Crystal; Space group; Functional; Atomic volume [Å^3/atom]; expt.
CuTaWO7; #1; r²SCAN+rVV10; 11.8; -
ScZr3N5; Pbam; r2SCAN meta-GGA; 12.2; -
Rh4O3; R-3m; r2SCAN meta-GGA; 12.0; -
SrNbWTe5; #2; r2SCAN meta-GGA; 31.9; -
BaBiSbSe2; #129; r2SCAN meta-GGA; 31.9; -
BaMgMoO5; #12; r2SCAN meta-GGA; 15.8; -
CuCoAuSe3; R3m; r²SCAN+rVV10; 19.4; -
MnFe2Pd; P4mm; r2SCAN meta-GGA; 13.4; -
Ni4Pd11CdSe2; P4/mmm; r2SCAN meta-GGA; 15.0; -
Ti2Al2C3O; P-3m1; r2SCAN meta-GGA; 10.8; -
SiP2N4S; #4; r²SCAN+rVV10; 12.8; -
Si3As2Se3; #1; r²SCAN+rVV10; 25.1; -
BaAl2Ge; #6; r2SCAN meta-GGA; 25.0; -
CsFeO2; #57; r²SCAN+U; 18.8; -
YRhTiO5; Pbam; r²SCAN+rVV10; 11.5; -
rutile-type TeO2; -; r²SCAN+rVV10; 14.4; volume = 14.50 Å³/atom (diffraction)
Pd4Te3; #220; r2SCAN meta-GGA; 20.1; -
NdNi2SbO6; #2; r²SCAN+U+rVV10; 11.8; -
β-SnS; Cmcm; r²SCAN+rVV10; 23.9; SnS (Pnma): volume = 24.19 Å³/atom (diffraction)
MnTi2GeO6; #147; r²SCAN+U; 12.8; -
K16LiMgV8Mn6H48; Fm-3m; r²SCAN+rVV10; 11.9; -
Be2CO4; I-42d; r2SCAN meta-GGA; 6.9; -
ZnGa2As2; Pm; r²SCAN+rVV10; 20.9; -
AgInZrTe4; #8; r²SCAN+rVV10; 30.8; -
Fe4Pt3O12; #194; r²SCAN+U; 11.4; -
Ti2AuZnSb3; P63mc; r²SCAN+rVV10; 21.8; -
LaCu2Au4; #14; r2SCAN meta-GGA; 18.4; -
Sr3ScInSb4; #19; r2SCAN meta-GGA; 34.4; -
PdIn2SiSe6; #2; r²SCAN+rVV10; 26.9; -
LiBH4; #62; r2SCAN meta-GGA; 8.6; -
Cu3TaO4; C2/c; r2SCAN meta-GGA; 13.0; -
YHfGe2N5; #67; r2SCAN meta-GGA; 12.7; -